Calculated properties

DFT (PBEsol) gives tungsten(VI) dichloride dioxide (space group Pmc21, no. 26) (-2% [100] uniaxial strain) (remark: doubtful) a hole mass (harmonic mean over directions) of 1.634 m_e.
DFT (PBE) predicts that Ti4ZnGeC2 (space group P-6m2, no. 187) (biaxially strained by +2% in the (10-10) plane, cell otherwise fixed) has a mean distance to the nearest neighbour of 2.306 Å, a shortest distance from C to its first shell of neighbours of 2.110 Å and a longest distance from C to its first shell of neighbours of 2.144 Å.
hybrid DFT (HSE06) predicts that In5P3As2 (space group I-4m2) has a theoretical band gap of 1.01 eV. Experimentally, In5P3As2 (alloy, F-43m) has a band gap of 0.93 eV (film, 4 K, photoluminescence).
DFT (LDA) gives GaAlSb2 (space group R3m, no. 160) (-2.4% (0001) biaxial strain) a theoretical band gap of 0.35 eV.